Calculated properties

| crystal | symmetry | system | method | remark | result | experiment |
|---|---|---|---|---|---|---|
| SiH3Br | Cmc21 | at 4 GPa | HSE06+D3 | - | frequency of the lowest Γ-point optical mode (negative values denote imaginary frequencies) 56.64 cm-1 | - |
| LiLuC₂O₆ | R3̄ | - | DFT (PBEsol) | - | frequency of the lowest Γ-point optical mode (negative values denote imaginary frequencies) 96.27 cm-1; mean electronic dielectric constant ε_∞ 3.068; long-wavelength index of refraction (isotropic average) 1.752; refractive index difference n_e − n_o -0.239 | - |
| RbSiH2 | C2 | - | N12-SX | - | computed E_g 3.02 eV | - |
| BaNiRhP2 | I-4m2 | - | DFT (LDA) | - | cell volume per atom 18.1 A^3/atom | - |
| NbRh3 | Pm-3m | -3% biaxial strain in the (110) plane | r2SCAN+rVV10 | - | D(E) averaged from about 0.2 eV below to about 0.2 eV above E_F 0.509 states/eV per atom; ⟨v_F⟩ 5.651 10⁵ m/s | - |
| yttrium aluminum chloride (YAlCl₆) | C2 | - | HSE06+D3 | - | frequency of the lowest Γ-point optical mode (negative values denote imaginary frequencies) 56.19 cm-1 | - |
| PtPd2Li | P4/mmm | - | HSEsol | - | c13 155.7 GPa; c33 225.8 GPa; c44 93.50 GPa; Poisson's ratio from the Hill-averaged bulk and shear moduli 0.343; polycrystalline longitudinal sound velocity 4.399 km s⁻¹; transverse sound velocity v_t of the polycrystalline aggregate 2.148 km s⁻¹ | - |
| La2YO3 | P-3m1 | - | DFT (PBEsol) | - | formation energy from the elements -2.98 eV per atom | - |
| KNaCdSe2 | I-4m2 | - | DD-r2SCANH+SOC | - | computed E_g 2.58 eV | - |
| intermetallic PtAu | Pm3̄m | - | LAK | - | D(E) averaged from about 0.2 eV below to about 0.2 eV above E_F 0.828 states/eV per atom; ⟨v_F⟩ 4.394 10⁵ m/s | - |
| ordered Hg₀.₅Cd₀.₅Se | Pmc2₁ | - | PET-OMat-S (machine-learned potential) | - | frequency of the lowest Γ-point optical mode (negative values denote imaginary frequencies) 22.33 cm-1 | - |
| calcium rhodium nickel silicide (CaRhNiSi₂) | I4̄m2 | - | hybrid DFT (HSE06) | - | cell volume per atom 15.7 A^3/atom | - |
| HfZrSiP | R3m | - | PET-OMat-S (machine-learned potential) | - | formation energy from the elements -0.91 eV per atom | - |
| In₂GeBr₂I₂ | C2/m | - | DFT (PBEsol) | - | frequency of the lowest Γ-point optical mode (negative values denote imaginary frequencies) -27.10 cm-1; mean electronic dielectric constant ε_∞ 9.089; long-wavelength index of refraction (isotropic average) 3.015 | - |
| intermetallic LiBaInBi₂ | I4̄m2 | - | PBEsol+D3(BJ) | doubtful: it includes the strain energy of another functional's geometry | formation energy from the elements -0.59 eV per atom | - |
| body-centered tetragonal indium | - | -1.5% biaxial strain in the (100) plane | DFT (r2SCAN) | - | D(E) averaged from about 0.2 eV below to about 0.2 eV above E_F 0.389 states/eV per atom; ⟨v_F⟩ 16.86 10⁵ m/s; direction-averaged ω_p 10.80 eV; product of resistivity and electron mean free path, averaged over directions 7.301 10⁻¹⁶ Ω m²; mean biaxial stress (tension positive) -0.988 GPa | unstrained In (I4/mmm): plasma energy 10.9 eV (unrestricted Drude plus two-Lorentz fit) |